PET-MAD-S 1.6 (machine-learned potential) gives NaPSn (P6_3mc, no. 186) a second-order elastic constant C44 of 24.04 GPa, a Poisson's ratio ν_H in the Hill approximation of 0.213, a longitudinal sound speed in the polycrystalline material of 4.368 km/s, a polycrystalline transverse sound velocity of 2.638 km/s and a Debye characteristic temperature from elastic data of 296.0 K.
GFN1-xTB (tight binding) predicts that B2NP (P-6m2, no. 187) (remark: doubtful: it relaxed to a cell whose proportions differ from the given one's by over 8%) has a second-order elastic constant C44 of 4.21 GPa and a Poisson's ratio ν_H in the Hill approximation of 0.420.
PET-OMAD-S (machine-learned potential) gives Ge4PbSi3 (P3m1, no. 156) a second-order elastic constant C44 of 26.85 GPa.
SevenNet-l3i5 (machine-learned potential) predicts that CuRh (P-6m2, no. 187) has a second-order elastic constant C44 of 46.48 GPa.
rigid-ion Morse (force field) gives ordered Ba0.5Ca0.5O (P-6m2, no. 187) a second-order elastic constant C44 of 32.35 GPa.
MACE-MPA-0 (machine-learned potential) predicts that O3-CrKS2 has a second-order elastic constant C44 of 35.26 GPa, a Poisson's ratio ν_H in the Hill approximation of 0.260, a longitudinal sound speed in the polycrystalline material of 5.971 km/s, a polycrystalline transverse sound velocity of 3.401 km/s and a Debye characteristic temperature from elastic data of 411.1 K.
GGA-PBE predicts that VN (Fm-3m) (at 9 GPa) has a second-order elastic constant C44 of 132.2 GPa, a Poisson's ratio ν_H in the Hill approximation of 0.289, a longitudinal sound speed in the polycrystalline material of 9.631 km/s, a polycrystalline transverse sound velocity of 5.245 km/s and a Debye characteristic temperature from elastic data of 853.2 K. In experiments on VN (Fm-3m), the Poisson's ratio is 0.256 (film, VRH average of measured elastic constants). In experiments on VN (Fm-3m) at ambient pressure, the Debye temperature is 420 K (calorimetric). In experiments on VN (cubic, Fm-3m), the C44 is 132 GPa (epitaxial single-crystal film on MgO(001), 2.6 um thick, SAW velocity directional variation).
GGA-PBE gives L12 NbRu3 (Pm-3m, no. 221) a second-order elastic constant C44 of 171.4 GPa, a Poisson's ratio ν_H in the Hill approximation of 0.292, a longitudinal sound speed in the polycrystalline material of 6.340 km/s, a polycrystalline transverse sound velocity of 3.436 km/s and a Debye characteristic temperature from elastic data of 465.1 K.
PET-OMat-S (machine-learned potential) predicts that Ba2Te4Zr (I4/mmm, no. 139) has a second-order elastic constant C44 of 9.08 GPa.
PET-OMAD-S (machine-learned potential) gives HfNTa (P4/nmm, no. 129) a second-order elastic constant C44 of 54.89 GPa, a Poisson's ratio ν_H in the Hill approximation of 0.325, a longitudinal sound speed in the polycrystalline material of 4.341 km/s, a polycrystalline transverse sound velocity of 2.210 km/s and a Debye characteristic temperature from elastic data of 304.9 K.
PET-OMat-S (machine-learned potential) gives FeNi3Zr2 (R-3m, no. 166) a second-order elastic constant C44 of 54.57 GPa, a Poisson's ratio ν_H in the Hill approximation of 0.300, a longitudinal sound speed in the polycrystalline material of 5.020 km/s, a polycrystalline transverse sound velocity of 2.683 km/s and a Debye characteristic temperature from elastic data of 369.4 K.
GGA-PBE gives Pt (Fm-3m, no. 225) a second-order elastic constant C44 of 65.71 GPa, a Poisson's ratio ν_H in the Hill approximation of 0.396, a longitudinal sound speed in the polycrystalline material of 3.925 km/s, a polycrystalline transverse sound velocity of 1.631 km/s and a Debye characteristic temperature from elastic data of 219.8 K. Experimentally, it has a C44 of 76.5 GPa (fcc), a Poisson's ratio of 0.39 (298 K), a longitudinal speed of sound of 3.96 km/s (298 K), a transverse speed of sound of 1.67 km/s (298 K) and a Debye temperature of 230 K (approximate value).
RPBE gives body-centered cubic V a second-order elastic constant C44 of 30.14 GPa, a Poisson's ratio ν_H in the Hill approximation of 0.394, a longitudinal sound speed in the polycrystalline material of 6.059 km/s, a polycrystalline transverse sound velocity of 2.537 km/s and a Debye characteristic temperature from elastic data of 355.4 K. When it is measured, the C44 is 43.2 GPa (bcc, 298 K), the Poisson's ratio is 0.36 (293 K), the longitudinal speed of sound is 6 km/s (polycrystal, 293 K), the transverse speed of sound is 2.78 km/s (polycrystal, 293 K) and the Debye temperature is 383 K (A2).
GGA-PBE predicts that CsCl-type AgLa has a second-order elastic constant C44 of 22.28 GPa, a Poisson's ratio ν_H in the Hill approximation of 0.385, a longitudinal sound speed in the polycrystalline material of 3.040 km/s, a polycrystalline transverse sound velocity of 1.315 km/s and a Debye characteristic temperature from elastic data of 145.5 K. Experiment gives AgLa (Pm-3m) a C44 of 20.9 GPa (270 K, elastic constant measurement) and a Debye temperature of 125 K (cubic, calorimetric).
PET-MAD-S 1.6 (machine-learned potential) gives ReW7 (P-4m2, no. 115) a second-order elastic constant C44 of 97.60 GPa, a Poisson's ratio ν_H in the Hill approximation of 0.284, a longitudinal sound speed in the polycrystalline material of 4.689 km/s, a polycrystalline transverse sound velocity of 2.574 km/s and a Debye characteristic temperature from elastic data of 339.0 K.
PET-OMAD-S (machine-learned potential) predicts that Cs6CdZnBr10 (I-42m) has a second-order elastic constant C44 of 9.05 GPa, a Poisson's ratio ν_H in the Hill approximation of 0.264, a longitudinal sound speed in the polycrystalline material of 2.126 km/s, a polycrystalline transverse sound velocity of 1.203 km/s and a Debye characteristic temperature from elastic data of 118.0 K.